DFT results

DFT (r2SCAN) gives the sodium calcium aluminum hydride NaCaAlH₆ in F4̄3m, cubic a V/N of 10.1 Å³/atom.
DFT (r2SCAN) predicts that barium diazide in C2/m, monoclinic has a V/N of 17.5 Å³/atom.
DFT (r2SCAN) gives LuScS3 in Pmmn a V/N of 22.9 Å³/atom.
DFT (r2SCAN) predicts that the silver lutetium telluride AgLuTe₂ in R3̄m, rhombohedral has a V/N of 28.4 Å³/atom.
DFT (r2SCAN) gives Ag3O in P-31m a V/N of 15.2 Å³/atom. As measured, it has a volume of 15.16 Å³/atom (diffraction).
r2SCAN+D4 predicts that α-zirconium nitride iodide has a V/N of 24.6 Å³/atom.
DFT (r2SCAN) gives Al₂BC in R3̄m, rhombohedral a V/N of 12.9 Å³/atom.
DFT (r2SCAN) predicts that NiCuBe2 in P4/mmm has a V/N of 9.1 Å³/atom.
DFT (r2SCAN) predicts that CsCl-type InLa in Pm3̄m, cubic has a V/N of 31.0 Å³/atom.
r2SCAN+rVV10 gives the barium lead selenide Ba₃Pb₂Se₂ in R3̄m, rhombohedral a V/N of 36.6 Å³/atom.
DFT (r2SCAN) predicts that Ho3Sc in Pm-3m (no spin) has a V/N of 29.5 Å³/atom.
r2SCAN+D4 gives BiPO4 in P21/m a V/N of 13.3 Å³/atom. In the lab, BiPO4 (P21/m) shows a volume of 13.44 Å³/atom (diffraction).